DFT results

Q: What does DFT-PBE give for LaY3O6 in R3 (under biaxial strain of -1.2% in the (0001) plane)?
A: The mh* (harmonic average over directions) is 1.732 m_0.

Task: estimate the DFT (LDA) result for cubic SrVO3 in Pm-3m.
Answer: electronic DOS in a window of about ±0.2 eV centered on the Fermi energy 0.313 states/eV per atom and DOS spin polarization near EF 4.31 %

Q: What does DFT (LDA) give for SrBaPb2S6 in I-42m (at 2 GPa)?
A: The average volume per atom is 26.3 Å3/atom.

Q: What does PBE+U give for VNbO4 in Pmma (without spin polarization) (remark: doubtful: it includes the strain energy of another functional's geometry)?
A: The energy difference E − EFM (reference initialized as FM) is 1035 meV per V atom.

Task: estimate the HSEsol result for Ga2Al3As5 in I-4m2.
Answer: computed band gap 1.73 eV

Q: What does SCAN give for TiMo in Cmmm (under biaxial strain of +1% in the (001) plane)?
A: The computed band gap is 0.00 eV.

Q: What does HSE06@PBE give for GaBP2 in R3m?
A: The computed band gap is 1.18 eV.

Task: estimate the DFT-PBEsol result for CdMnPI in Cm (under biaxial strain of +2% in the (001) plane, other dimensions fixed).
Answer: avg. NN distance rNN 2.501 angstrom, minimum distance from P to its nearest neighbors 2.345 angstrom and maximum first-shell bond length around phosphorus 2.571 angstrom

Task: estimate the DFT-PBEsol result for AlGa3P4 in P-43m.
Answer: average volume per atom 20.2 Å3/atom

Task: estimate the DFT-PBEsol result for Sb4Al2N3As3 in P3m1.
Answer: ρ_calc 5.409 g/cm3, avg. NN distance rNN 2.338 angstrom, unit-cell edge length a 3.676 angstrom, unit-cell parameter c 21.18 angstrom and Sb-site bond distance averaged over the first neighbor shell 2.550 angstrom

Task: estimate the DFT-PBE result for Nb2V2WMo in C2/m (remark: without LO-TO splitting).
Answer: highest-frequency Γ mode without LO–TO splitting 387 cm^-1

Q: What does DFT-PBEsol give for B2 AlRu in Pm-3m?
A: The average volume per atom is 13.2 Å3/atom.
As measured, AlRu (Pm-3m) has a volume of 13.39 Å³/atom (diffraction).

Q: What does DFT-r2SCAN give for HfW2MoSi4 in Pmmm (at 10 GPa)?
A: The electronic DOS in a window of about ±0.2 eV centered on the Fermi energy is 0.508 states/eV per atom.

Q: What does DFT-PBE give for VAl3O6 in R3 (+2% biaxial strain in the (0001) plane) (remark: doubtful: the gap is so narrow that the bands may be crossed or inverted)?
A: The computed band gap is 0.13 eV.

Q: What does DFT-PBE give for Ba2SbI in P3m1?
A: The average volume per atom is 53.3 Å3/atom.

Task: estimate the PET-OMat-S (machine-learned potential) result for Ru2CoNiSi8 in Cm.
Answer: bulk modulus B0 161 GPa